Benchmark for CsAu(SO4)2 (P21/c)

Volume
- calculated, r²SCAN: 16.53 Å³/atom
- measured: 16.11 Å³/atom (diffraction)